HSE run on InAlAsSb [P4/mmm] finished: E_form = 0.00 eV/atom
r²SCAN run on YHfCoGe2 [I-4m2] (remark: doubtful: it includes the strain energy of another functional's geometry) finished: E_form = -0.59 eV/atom
rVV10 run on Ta4MoSSe9 [R3m] finished: E_form = -0.74 eV/atom
PET-MAD-S 1.6+D3(BJ) (machine-learned potential) run on ordered GaI0.5Br0.5 [C2/m] finished: E_form = -0.64 eV/atom
GGA-PBEsol run on Cs2GaH4F [P4/mmm] finished: E_form = -0.68 eV/atom
r²SCAN run on LaCu2BiO2Te2 [Cm] finished: E_form = -1.37 eV/atom
r²SCAN run on Rh6AgCu [C2/m] (remark: doubtful: it includes the strain energy of another functional's geometry) finished: E_form = 0.14 eV/atom
GGA-PBEsol run on Ga3As2Sb [P-3m1] finished: E_form = -0.04 eV/atom
GGA-PBEsol run on IrAgCu2Co4 [P3m1] finished: E_form = 0.36 eV/atom
DFT-LDA run on W2Ru [I4/mmm] finished: E_form = 0.28 eV/atom
RPA@PBEsol run on Heusler Co2MnGa [Fm-3m] (remark: doubtful: it includes the strain energy of another functional's geometry) finished: E_form = -0.22 eV/atom; vs experimental value: formation enthalpy = -120 kJ/mol (powder, 298 K, high-temperature direct synthesis calorimetry)
SevenNet-0 (machine-learned potential) run on Mo4Ni [Fmmm] finished: E_form = -0.03 eV/atom
r²SCAN run on Cr6GaGe [Pm-3] finished: E_form = 0.11 eV/atom
RPA@r2SCAN run on NaCuC2 [P4/mmm] finished: E_form = 0.22 eV/atom
SevenNet-0 (machine-learned potential) run on MoNi7 [Fm-3m] finished: E_form = -0.08 eV/atom
WC run on PbSi2 [P3m1] (remark: doubtful: it includes the strain energy of another functional's geometry) finished: E_form = 0.35 eV/atom
r²SCAN run on SrHOCl [P6_3mc] finished: E_form = -2.35 eV/atom
r²SCAN run on NaCaInF6 [P3] finished: E_form = -3.35 eV/atom
DFT-LDA run on ZrSeTe [C2] (remark: doubtful: it includes the strain energy of another functional's geometry) finished: E_form = -1.13 eV/atom
OFR2 run on Cu2AuTe6 [P-31m] finished: E_form = -0.05 eV/atom
DFT-LDA run on Y2CuGe6 [Amm2] (remark: doubtful: it includes the strain energy of another functional's geometry) finished: E_form = -0.50 eV/atom
r²SCAN run on Nb3Mo13 [Amm2] finished: E_form = -0.07 eV/atom
r²SCAN run on ScNbN2 [P-3m1] finished: E_form = -1.72 eV/atom
DFT-LDA run on Nb6AgHg3 [Amm2] (remark: doubtful: it includes the strain energy of another functional's geometry) finished: E_form = 0.07 eV/atom